Calculated properties

r²SCAN gives Y₄Ta₃NbO₁₆ (C2, monoclinic) (on the lattice of Sc4Ta3NbO16) (remark: doubtful) a CBM effective mass of 1.33 m_e.
HSE06 predicts that BaCaSnBiO6 (F-43m) has a theoretical energy band gap of 0.00 eV.
rVV10 predicts that VMnFeGa (F-43m, cubic) (+1.2% uniaxial strain along [111]) has a near-Fermi-level density of states (DOS, window half-width ≈ 0.2 eV) of 0.706 states/eV per atom, an average Fermi velocity of 1.853 10⁵ m/s, a near-EF spin polarization of -84.62 %, a maximum atom-resolved spin moment of 0.865 μB, a MAE (positive for easy axis) of 0.002 meV per atom and a magnetocrystalline anisotropy energy density (positive for an easy axis) of 0.031 MJ/m³.
HSE06 gives Ti₃Pd₂PtIn₃ (P-62m, hexagonal) (+3.6% uniaxial strain along [0001]) a near-Fermi-level density of states (DOS, window half-width ≈ 0.2 eV) of 0.319 states/eV per atom, a near-EF spin polarization of -10.94 % and a maximum atom-resolved spin moment of 0.739 μB.
r²SCAN gives Cu₃AuSn₆ (R-3m, rhombohedral) (on the lattice of Pd3AuSn6) a near-Fermi-level density of states (DOS, window half-width ≈ 0.2 eV) of 0.417 states/eV per atom.
PBEsol gives scheelite-type KTcO₄ (+1.6% biaxial strain in the (001) plane) a frequency of the lowest Γ-point optical mode (negative values denote imaginary frequencies) of 65.28 1/cm, a mean high-frequency relative permittivity of 2.781, a directionally averaged long-wavelength refractive index of 1.668 and a birefringence (ne − no) of 0.045.
LDA gives WAg (Pm-3m, cubic) a near-Fermi-level density of states (DOS, window half-width ≈ 0.2 eV) of 1.227 states/eV per atom and an average Fermi velocity of 3.743 10⁵ m/s.
PBEsol predicts that AuCd₂AlTe₄ (I-42m, tetragonal) (on the lattice of AgCd2AlTe4) has an elastic constant C33 of 58.54 GPa, an elastic constant C44 of 22.45 GPa, a ν_VRH of 0.340, a longitudinal wave velocity of the polycrystalline aggregate of 3.321 km/s, a speed of sound (shear waves, polycrystal) of 1.634 km/s and a ΘD (elastic) of 172.0 K.
LDA predicts that HfSiO4 (Cmmm) (-1.2% biaxial strain in the (010) plane) has a direction-averaged hole mass mh (harmonic mean) of 1.647 m_e.
WC predicts that ScInN₂ (P3m1, trigonal) (-3.6% uniaxial strain along [0001]) has a direction-averaged hole mass mh (harmonic mean) of 0.457 m_e.
TPSSh gives CsHgSbCl₆ (P312, trigonal) an atomic volume of 37.4 A^3/atom.
HSE06 gives Ag2CuSn (P4/mmm) a theoretical energy band gap of 0.00 eV.
In experiments on P (black phosphorus, Cmce) at ambient pressure, the electron mass is 0.38 m_e (single crystal, cyclotron mass, field perpendicular to ab plane, 10.4 meV, cyclotron resonance). LDA gives P (R-3m, rhombohedral) (at 2 GPa) (remark: doubtful: the gap is so narrow that the bands may be inverted) a CBM effective mass of 0.22 m_e.
When C2H3N (Cmc21) at ambient pressure is measured, the volume is 10.74 Å³/atom (206 K, diffraction). r2SCAN+D3(BJ) gives β-acetonitrile (C2H3N) (Cmc21) (at 4 GPa) an atomic volume of 7.9 A^3/atom.
DD-RSH-CAM predicts that C₈H₄P₂ (P2₁/c, monoclinic) has a theoretical lowest direct bandgap of 3.686 eV.
MS2 predicts that ZrTi₂C₃ (Immm, orthorhombic) (+1.2% shear strain between [100] and [001]) has a theoretical energy band gap of 0.00 eV.
LDA+SOC gives Cs2MoI3Br3 (P-3m1) (-2% biaxial strain in the (0001) plane) a near-Fermi-level density of states (DOS, window half-width ≈ 0.4 eV) of 0.465 states/eV per atom, a maximum atom-resolved spin moment of 1.760 μB and a max. abs. orbital moment on a single atom of 0.154 μB.
r2SCAN-L gives Ti₂MoSe₂Te₄ (P3m1, trigonal) (remark: doubtful: it includes the strain energy of another functional's geometry) an E_form of -0.68 eV atom⁻¹.
As measured, ZnTe (phase not stated) has a band gap of 2.26 eV (300 K, direct; zincblende and wurtzite not distinguished). HSE06 predicts that ZnTe (P6₃/mmc, hexagonal) has a theoretical energy band gap of 0.00 eV.
r²SCAN predicts that MgCrF₅ (C2/c, monoclinic) (spins up-up-down-down) has a maximum atom-resolved spin moment of 2.731 μB.
TPSS predicts that CdZnGeSe₄ (I-4, tetragonal) (-3% biaxial strain in the (001) plane) has a CBM effective mass of 0.14 m_e.
r²SCAN predicts that Pb₃O₄ (Pbam, orthorhombic) has a median optical excitation energy of 5.777 eV.
r²SCAN predicts that Y₄AsSb₂Se (Imma, orthorhombic) (Imma order with 62% unlike pairs) has an E_form of -1.67 eV atom⁻¹.
r2SCAN+D3(BJ) gives Zr₃VS₃Se₅ (P3m1, trigonal) a net magnetization of 0.10 μB per atom.
PBEsol predicts that TiPtGe (P4₂/mmc, tetragonal) has an atomic volume of 17.7 A^3/atom.
SCAN+rVV10 gives Nb3AlN2 (P63/mmc) (-3% biaxial strain in the (0001) plane) a theoretical energy band gap of 0.00 eV.
LDA gives CsMg₄SbAs₂ (P4/mmm, tetragonal) an atomic volume of 27.0 A^3/atom.
HSE06 predicts that Al₅P₂AsSb₂ (P1, triclinic) has a total-energy difference E − E(ordered Imm2) of -9.661 meV per atom.
r²SCAN gives Sr2UNiO6 (Fm-3m) (remark: doubtful) a direction-averaged hole mass mh (harmonic mean) of 1.555 m_e.
In experiments on unstrained Si (diamond, Fd-3m), the highest zone-centre phonon is 520.2 cm⁻¹ (single crystal, 298 K, Raman scattering). HSE06 predicts that Si (C2/m) (+2.4% biaxial strain in the (010) plane) (remark: without LO-TO splitting) has a highest Γ-point phonon frequency of 527 1/cm.
MACE-MPA-0 (machine-learned potential) gives Ir5Pd (P4/mmm) (remark: without LO-TO splitting) a highest Γ-point phonon frequency of 181 1/cm.
PET-OMat-S (machine-learned potential) gives FeCoB₂ (Amm2, orthorhombic) (+3% biaxial strain in the (100) plane) a total energy per atom referenced to zero strain of 15.84 meV per atom and an average in-plane normal stress (+ tensile, − compressive) of 10.32 GPa.